Crystal & Symmetry & System & Functional & Remark & Result & experiment \\
\hline
HfIrCu$_{2}$ & P4/mmm, no. 123 & on the lattice of HfIrRh2 & rev-vdW-DF2 & - & calculated band-gap energy 0.00 eV & - \\
AuIn & P63/mmc & - & PBEsol & - & formation energy -0.23 eV atom⁻¹ & AuIn (phase not stated): formation enthalpy -10.8 kcal/mol (298.15 K) \\
Ga$_{5}$N$_{3}$Sb$_{2}$ & R3m, no. 160 & - & LDA & - & average DOS within approximately ±0.2 eV of the Fermi level 0.236 states/eV per atom & - \\
Ti3Cu & Fm-3m & on the lattice of Ti3Ir & LDA & - & magnetic moment per atom 0.00 μB per atom & - \\
FeCo3Al2 & P4/mmm & - & r²SCAN+rVV10 & - & magnetic moment per atom 0.87 μB per atom & - \\
AgCNS & C2/c & - & DD-RSH-CAM & - & calculated smallest direct gap 4.845 eV & - \\
delafossite copper(I) gallium oxide & R$\bar{3}$m, no. 166 & - & r²SCAN & - & relative total energy (P63/mmc phase taken as zero) -0.05 meV/atom & - \\
CaMnSe$_{2}$O$_{8}$ & C2/m, no. 12 & - & SCAN+rVV10 & - & cell volume per atom 13.7 Å³ per atom & - \\
HfScCo & Ima2 & - & r²SCAN+SOC & - & average DOS within approximately ±0.4 eV of the Fermi level 1.012 states/eV per atom & - \\
SiGe$_{5}$O$_{12}$ & P1, no. 1 & - & PBEsol & - & ε(0) 6.3 & - \\
Ti$_{2}$NbBi & P4/mmm, no. 123 & - & HSE06 & - & cell volume per atom 18.7 Å³ per atom & - \\
GaAl$_{5}$NAs$_{5}$ & P3m1, no. 156 & - & GFN1-xTB (tight binding) & doubtful: the cell is unstable against strain in DFT & C$_{44}$ 20.43 GPa; Voigt-Reuss-Hill Poisson ratio ν$_{VRH}$ 0.343; estimated Vickers hardness (empirical correlation) 3.655 GPa; v$_{L}$ (polycrystal) 5.003 km/s; v$_{t}$ (polycrystal) 2.448 km/s; Debye temperature Θ$_{D}$ from the average sound velocity 300.0 K & - \\
Li$_{2}$BaMg$_{2}$Ga$_{2}$ & R$\bar{3}$m, no. 166 & - & HSE06 & - & calculated band-gap energy 0.00 eV & - \\
WRuNi$_{2}$ & I4/mmm, no. 139 & - & r²SCAN & - & average DOS within approximately ±0.2 eV of the Fermi level 1.059 states/eV per atom; unscreened plasma energy averaged over polarisation directions 4.179 eV; unscreened plasma energy in the basal plane 4.164 eV; c-axis Drude plasma frequency 4.211 eV; (ρλ)_avg over directions 9.508 10⁻¹⁶ Ω m²; ρλ figure of merit for basal-plane transport 9.918 10⁻¹⁶ Ω m² & - \\
Ca$_{5}$Mg & P4/mmm, no. 123 & - & LDA & - & calculated band-gap energy 0.00 eV & - \\
Ti$_{2}$Au & I4/mmm, no. 139 & - & r²SCAN & - & average DOS within approximately ±0.2 eV of the Fermi level 0.425 states/eV per atom; average electron speed at the Fermi level 4.276 10⁵ m/s & - \\
GaAl$_{2}$N$_{2}$P & P2$_{1}$, no. 4 & - & PET-OMAD-S (machine-learned potential) & - & bulk modulus B 143 GPa & - \\
Hf2TiSiC4 & P3m1 & - & PBEsol & doubtful & average ε$_{∞}$ 14.62; mean κ$_{lat}$ (T = 300 K) 26.20 W/m-K; in-plane (⊥ c) lattice thermal conductivity at 300 K 36.05 W/m-K; κ$_{L}$ along the c axis at 300 K 6.488 W/m-K; isotopically pure lattice thermal conductivity κ$_{pure}$ at 300 K, averaged over x, y and z 26.95 W/m-K; long-wavelength index of refraction (isotropic average) 3.824 & - \\
KRbCaZn$_{2}$Se$_{4}$ & Cm, no. 8 & - & TASK & doubtful & harmonic mean of the directional hole effective masses 0.899 mₑ & - \\
Cd$_{2}$OS & Cm, no. 8 & - & r²SCAN & without LO-TO splitting & ω$_{max}$(Γ) 442 cm-1 & - \\
BaSrZnWO$_{6}$ & F$\bar{4}$3m, no. 216 & - & RPA@r²SCAN & - & formation energy -2.69 eV atom⁻¹ & - \\
ruthenium monoboride & P$\bar{6}$m2, no. 187 & - & r²SCAN & - & cell volume per atom 10.1 Å³ per atom & - \\
CaO & Pm-3m & - & HSE06+BSE & - & refractive index at λ = 589 nm from the Bethe–Salpeter equation 2.215 & CaO (Fm-3m): refractive index 1.838 (free lime in clinker) \\
nickel(IV) oxide & P6$_{3}$mc, no. 186 & +0.75% biaxial strain in the (0001) plane & rVV10 & doubtful: it relaxed to a cell whose proportions differ from the given one's by over 8% & lowest zone-centre optic mode frequency (negative when imaginary) 37.09 cm-1 & - \\
CaAuSb & P63mc & -2.4% uniaxial strain along [1-100] & PET-OMat-S (machine-learned potential) & - & cell volume per atom 25.3 Å³ per atom & unstrained CaAuSb (P63/mmc): volume 23.85 Å³/atom (diffraction) \\
K$_{4}$H$_{2}$ClBr & P2/m, no. 10 & +3% biaxial strain in the (001) plane & HSE06 & - & longest center-to-vertex distance in the K coordination polyhedron 3.246 Å; perpendicular strain ε$_{⊥}$ along the (001) normal -2.165 % & - \\
HfZr$_{3}$N & Pm$\bar{3}$m, no. 221 & - & r²SCAN & - & D$_{calc}$ 8.216 g cm⁻³; mean NN distance 2.464 Å; a 4.550 Å; average distance from the N site to its 6 nearest neighbors 2.275 Å & - \\
KNaCdSnS$_{4}$ & I$\bar{4}$, no. 82 & - & DD-r²SCANH & - & calculated band-gap energy 3.88 eV & - \\
InAl$_{3}$P$_{2}$Sb$_{2}$ & Cm, no. 8 & +2% biaxial strain in the (001) plane, other dimensions held & SevenNet-0 (machine-learned potential) & - & lowest zone-centre optic mode frequency (negative when imaginary) 60.42 cm-1 & - \\
NbSbP2O10 & P4mm & - & PBEsol & - & average ε$_{∞}$ 4.083; long-wavelength index of refraction (isotropic average) 2.021; extraordinary minus ordinary refractive index 0.004 & - \\
TiSi$_{3}$C$_{4}$ & P3m1, no. 156 & - & LMBJ & - & harmonic mean of the directional hole effective masses 0.732 mₑ & - \\
Al$_{3}$B$_{2}$As$_{5}$ & Imm2, no. 44 & - & LDA & - & calculated smallest direct gap 0.806 eV & - \\